Computed values

[r2SCAN+D3(BJ)+SOC] HgBe2SSe2 (space group P3m1): mean atomic volume = 19.3 Å³/atom
[HSE06] W: mean atomic volume = 15.8 Å³/atom [experimental value: volume = 15.85 Å³/atom (298 K, diffraction)]
[HSE06] Sr2Pt3Sn (space group R-3m): mean atomic volume = 21.4 Å³/atom
[mBEEF] BaSe2S (space group P-421m), -1% uniaxial strain along [100]: mean atomic volume = 29.5 Å³/atom